10H-zinc sulfide, +1.5% (112̄0) biaxial strain, out-of-plane dimension fixed; HSE06; calculated band gap E_g 3.20 eV; vs lab value: unstrained ZnS (zincblende, F-43m): band gap 3.66 eV (300 K, direct)
SrCaMgSe₃ (C2/c, no. 15); RS-DDH; calculated band gap E_g 3.49 eV
sodium hydrosulfide (I4/m, no. 87), +1.2% (001) biaxial strain; GW (G₀W₀@r2SCAN); calculated band gap E_g 5.03 eV
SrLaPt₂Zn₂ (P3̄m1, no. 164); revTPSS; calculated band gap E_g 0.00 eV
half-Heusler LiZnAs (F-43m), at 6 GPa; HSE06; calculated band gap E_g 1.55 eV; vs lab value: LiZnAs (F-43m) at ambient pressure: band gap 1.5 eV (direct)
Pb₂SeTe (R3̄m, no. 166), +1.5% (0001) biaxial strain; HSE06; calculated band gap E_g 0.86 eV; vs lab value: unstrained PbSe0.5Te0.5 (alloy, Fm-3m): band gap 0.3 eV (300 K, optical gap)
VMn₂ (C2/m, no. 12), using the VMo₂ cell parameters; PBEsol (remark: doubtful); calculated band gap E_g 0.00 eV
Ni₃Zn₃Si (R3̄m, no. 166); WC; calculated band gap E_g 0.00 eV
Ba₃SrO₄ (Pm3̄m, no. 221), strained +1.5% in shear between [110] and [001]; ωB97X; calculated band gap E_g 8.38 eV
HgZn4S5 (I-4), -0.8% biaxial strain in the (001) plane; HSE06; calculated band gap E_g 2.57 eV
scheelite lutetium niobate (I4₁/a, no. 88); DD-RSH-CAM; calculated band gap E_g 6.62 eV
Ca₄Bi₂O (I4/mmm, no. 139); TASK; calculated band gap E_g 1.89 eV
In₄GeSb₂Se (I4̄2m, no. 121); CAM-B3LYP; calculated band gap E_g 2.28 eV
MoS3 (Imma); HISS; calculated band gap E_g 0.00 eV
La₂GaSi₂ (P4/mbm, no. 127), using the Y₂GaSi₂ cell parameters; HISS; calculated band gap E_g 0.00 eV
Ba₄Hf₃PbO₁₂ (P4/mmm, no. 123); M06-2X; calculated band gap E_g 5.48 eV